Calculated properties

According to r²SCAN, ZrPdCuAl (P63mc) has an elastic constant (C11) of 228 GPa, an elastic constant (C12) of 113 GPa, an elastic constant (C13) of 92.6 GPa, an elastic constant (C33) of 255 GPa and an elastic constant (C44) of 52.8 GPa.
According to r2SCAN+rVV10, C11H17NO (C2) has a mean Bader charge (C) of 0.11 e, a mean Bader charge (H) of 0.06 e, a mean Bader charge (O) of -1.20 e and a mean Bader charge (N) of -1.09 e.
At the r²SCAN level, Nd3UO6Cl3 (P63/m) shows a field gradient Vzz (Cl) of -2.54 ×10²¹ V/m², a field gradient's asymmetry (Cl) of 0.84, a quadrupole coupling size (Cl) of 5.02 MHz and a highest NQR line (Cl) of 2.79 MHz.
Experimentally, CsU2(PO4)3 (P21/c) has a volume of 16.63 Å³/atom (100 K, diffraction). According to r2SCAN+U, CsU2(PO4)3 (P21/c) has a volume of 17.0 Å³/atom.
At the r²SCAN level, Sc3Cu7Zn2 (R-3m) shows a plasma frequency of 4.41 eV, a rms Fermi velocity of 4.22 ×10⁵ m/s, a resistivity times mean free path of 11.4 ×10⁻¹⁶ Ω m², a lowest plasma frequency of 4.32 eV, a highest plasma frequency of 4.45 eV and a resistivity times mean free path along best axis of 10.7 ×10⁻¹⁶ Ω m².
As measured, Fe3Al2Si3 (P-1) has a bulk modulus of 152 GPa (polycrystal, 98% dense, ultrasonic sound velocities). At the r²SCAN level, Fe3Al2Si3 (P-1) shows a bulk modulus of 187 GPa.
According to r²SCAN, Hf2TaAl (P4/mmm) has a plasma frequency of 3.93 eV, a rms Fermi velocity of 3.57 ×10⁵ m/s, a resistivity times mean free path of 12.5 ×10⁻¹⁶ Ω m², a lowest plasma frequency of 3.55 eV, a highest plasma frequency of 4.59 eV and a resistivity times mean free path along best axis of 9.15 ×10⁻¹⁶ Ω m².
At the r²SCAN level, La2Pd4Zn3In (P-4m2) shows a field gradient Vzz (La) of 3.03 ×10²¹ V/m², a field gradient's asymmetry (La) of 0.50, a quadrupole coupling size (La) of 15.1 MHz, a highest NQR line (La) of 3.15 MHz, a field gradient Vzz (In) of -7.37 ×10²¹ V/m² and a field gradient's asymmetry (In) of 0.00.
According to r2SCAN+rVV10, Rb4BiF (Cmcm) has a mean electron effective mass of 0.15 m_e.
At the r²SCAN level, Zr4GaSi (P4/mcc) shows an interband ε2 (0.5 eV) of 57, an interband ε2 (0.75 eV) of 39, an interband ε2 (1 eV) of 33, an interband ε2 (1.25 eV) of 24, an interband ε2 (1.5 eV) of 20 and an interband ε2 (2 eV) of 17.
At the r²SCAN level, K3NaAg2H6 (P-3m1) shows a field gradient Vzz (Na) of -0.32 ×10²¹ V/m², a field gradient's asymmetry (Na) of 0.00, a quadrupole coupling size (Na) of 0.812 MHz, a highest NQR line (Na) of 0.406 MHz, a field gradient Vzz (Ag) of 37.0 ×10²¹ V/m² and a field gradient's asymmetry (Ag) of 0.00.
According to r²SCAN, ordered Mg0.5Cd0.5S (P3m1) has a volume of 24.0 Å³/atom.
At the r2SCAN+rVV10 level, K3MnZr2Te6 (C2/m) shows a nearest neighbours (Zr–Te) of 2.89 Å, a nearest neighbours (Mn–Te) of 2.90 Å and a nearest neighbours (K–Te) of 3.39 Å.
At the r²SCAN level, LaMgAuIn (F-43m) shows a states at the Fermi level of 0.37 per eV per atom.
According to r2SCAN+rVV10, C14H4N4F6 (P-1) has an electron density of states mass of 7.4 m_e, an effective density of conduction states at 300 K of 5e+20 per cm³, a distance to the next conduction band of 1.14 eV, a hole mass of 2.4 m_e, a hole density of states mass of 7.5 m_e and an effective density of valence states at 300 K of 5.2e+20 per cm³.
According to r²SCAN, Ti2TaPd3 (Cmmm) has a log moment slope with log volume of 3.50 and a hydrostatic bulk modulus of 178 GPa.
According to r2SCAN+U, MnSb2O6Se (C2/c) has a distance to the next valence band of its spin of 0.00 eV.
According to r²SCAN, RhIr2 (P4/mmm) has a colour CIELAB (L*) of 91, a colour CIELAB (a*) of 0.00, a colour CIELAB (b*) of 0.00 and a colour CIELAB (C*) of 1.
At the HSE level, CsHIBr (Pm) shows a calculated band gap of 4.95 eV.
At the r2SCAN+rVV10 shifted to the HSE06 gap level, Na3Tl3CaCl8 (R-3m) shows an onset of direct absorption at 1 per μm of 4.69 eV, a calculated onset above band gap of 0.86 eV, an onset of direct absorption at 10 per μm of 4.84 eV, a direct absorption at 589 nm of 0.00 per μm and an efficiency of an ideal solar cell 0.5 μm thick by direct absorption of 0.0 %.
According to r²SCAN, Sc4Mg3Al (R-3m) has an absorption of a small sphere in water (400 to 700 nm) of 21 μm²/μm³ and an absorption of a small sphere in water (700 to 1350 nm) of 5.6 μm²/μm³.
According to r²SCAN, Zn2Ga10Sn (Fmmm) has a unscreened plasma energy of free electrons of 7.80 eV, a least unscreened plasma energy over polarisations of 7.10 eV, a lowest plasmon of 13.58 eV, a plasmonic quality −ε1/ε2 at 633 nm of 2.3, a sunlight absorbed by an opaque piece of 10 % and a daylight through a 10 nm film of 9 %.
At the r²SCAN level, Fe2CuAl2 (R-3m) shows a resistivity times mean free path along worst axis of 42.3 ×10⁻¹⁶ Ω m².
According to r²SCAN, MgZr4C2Bi (P-6m2) has a field gradient Vzz (Bi) of -58.3 ×10²¹ V/m², a field gradient's asymmetry (Bi) of 0.00, a quadrupole coupling size (Bi) of 594 MHz and a highest NQR line (Bi) of 99.1 MHz.